Calculations on orthorhombic NbWMo intermetallic (Fmm2) with r²SCAN, from the optical spectrum yield a Drude plasma energy ħω_p of 7.50 eV.
With DFT-r2SCAN, we obtain for monoclinic Ba2GaGeN (P21/m) an atomic volume of 28 Å³/atom. Experiment gives Ba2GaGeN (P21/m) a volume of 26.90 Å³/atom (diffraction).